DFT results

Ni4PdPtRu2 in Pmm2, +2% biaxial strain parallel to (010)
functional: r2SCAN
longest Ni bond length in the first coordination shell: 2.737 Å
relative change in the (010) interplanar spacing: -2.410 %

AuNi2Pd4Co in P4mm
functional: EAM (force field)
remark: without LO-TO splitting
highest Γ-point phonon frequency: 248 cm-1

spinel Ni2MgO4
functional: SevenNet-0 (machine-learned potential)
lowest zone-center optical phonon frequency (negative if imaginary): -167.7 cm-1

RuSr3O6 in C2/m, uniaxially strained by -1.5% along [100]
functional: PBEsol
average volume per atom: 14.3 Å³/atom

Ni4ReY in F-43m
functional: rMS-RPBEl
magnetic moment per atom: 0.65 μ_B/atom

InPt2La2 in P4/mbm
functional: PBEsol
lowest zone-center optical phonon frequency (negative if imaginary): 42.35 cm-1

SbS in P-3m1, -1% biaxial strain parallel to (0001)
functional: LDA
average volume per atom: 23.7 Å³/atom

ordered Li3As0.5P0.5 in P-6m2
functional: PET-OMat-S+D3(BJ) (machine-learned potential)
bulk modulus B0: 42 GPa

WSSe in P3m1, ordered, space group P3m1, 13% unlike pairs
functional: HSE06+D3
cell length a: 3.205 Å
cell parameter along the c axis: 19.35 Å
density ρ: 8.534 g/cm³
nearest-neighbor distance averaged over all atoms: 2.447 Å

Pb6CdS7 in I4/mmm, -1% biaxial strain in the (001) plane
functional: PET-OMAD-S (machine-learned potential)
average volume per atom: 24.6 Å³/atom

IrFe3 in P63/mmc, +3% biaxial strain in (0001), no Poisson relaxation
functional: revTPSS
D(E) averaged from about 0.2 eV below to about 0.2 eV above EF: 1.357 states/eV per atom

Te2O3F2 in P-1, uniaxially strained by +1.2% along [100]
functional: HSE06+D3(BJ)
calculated E_gap: 4.67 eV

C26H16 in P-1, at p = 2 GPa
functional: rVV10
remark: doubtful: the cell isn't fully relaxed
average volume per atom: 8.1 Å³/atom
expt.: C26H16 (P-1) at ambient pressure: volume = 9.36 Å³/atom (123 K, diffraction)

MnGeCl4 in C2/m
functional: r²SCAN-L
magnetic moment per atom: 0.83 μ_B/atom

In2Ba2P2O in I4/mmm
functional: r²SCAN-L
D(E) averaged from about 0.2 eV below to about 0.2 eV above EF: 0.501 states/eV per atom

Zn5CdS5Se in P3m1
functional: HSE06
electron effective mass: 0.20 m_0

wurtzite-derived β-copper gallium oxide, uniaxially strained by -0.8% along [001]
functional: HSE06
strong optical absorption onset E_onset at 10 μm⁻¹: 2.721 eV
reflectance at 589 nm: 15.96 %
refractive index at a wavelength of 589 nm: 2.277
optical extinction coefficient at a wavelength of 589 nm: 0.313
refractive index at a wavelength of 193 nm: 1.918
optical extinction coefficient at a wavelength of 193 nm: 0.715

ordered NiSi0.25Ge0.75 in Pm, -1.5% biaxial strain parallel to (010)
functional: MACE-MPA-0 (machine-learned potential)
strain energy: 2.221 meV/atom
average in-plane stress (tensile positive): -1.792 GPa

Co2Zr2Sc3 in C2/m
functional: PBEsol
formation energy from the elements: -0.24 eV/atom

Ti2Ta5 in I4/mmm
functional: PBEsol
remark: without LO-TO splitting
highest Γ-point phonon frequency: 222 cm-1

InFe5 in Cmmm
functional: HSE06
magnetic moment per atom: 2.42 μ_B/atom

silica in P6222
functional: BKS (force field)
energy relative to the P1 phase: -209.0 meV/atom

COTe in R3m, under uniaxial strain of +2% in the [11-20] direction, other dimensions fixed
functional: r²SCAN+D3(BJ)
calculated Eg^dir: 3.361 eV

Y4GeSe3 in P2/c
functional: PBEsol
formation energy from the elements: -1.72 eV/atom

ordered Sn0.5Ge0.5O in Pc
functional: mBJ
50th-percentile optical transition energy: 5.074 eV

CdCu2GeTe4 in I-42m
functional: HSE06
calculated Eg^dir: 0.685 eV

Mo2CoPtAl8 in R3, -1.5% biaxial strain in the (10-10) plane
functional: r2SCAN
D(E) averaged from about 0.4 eV below to about 0.4 eV above EF: 0.323 states/eV per atom
strain energy: 6.423 meV/atom
average in-plane stress (tensile positive): -4.720 GPa

Hf3S5Te in P31m
functional: PET-MAD-S 1.6+D3(BJ) (machine-learned potential)
bulk modulus B0: 32 GPa

BeSnGe2As4 in I-42m
functional: HSE06
calculated E_gap: 0.00 eV

AlCo2Si in Fm-3m, ferromagnetic
functional: GW (G0W0 from PBE)
D(E) averaged from about 0.4 eV below to about 0.4 eV above EF: 0.400 states/eV per atom
degree of spin polarisation around EF: 68.11 %

BiSn2Ag6Ni3 in P3m1, in the unit cell of Ni3Cu6Sn2Bi
functional: PBEsol
D(E) averaged from about 0.4 eV below to about 0.4 eV above EF: 0.352 states/eV per atom

Ga2SbNAs2 in P3m1, in the unit cell of Ga2AlNAs2
functional: PBEsol
D(E) averaged from about 0.4 eV below to about 0.4 eV above EF: 0.373 states/eV per atom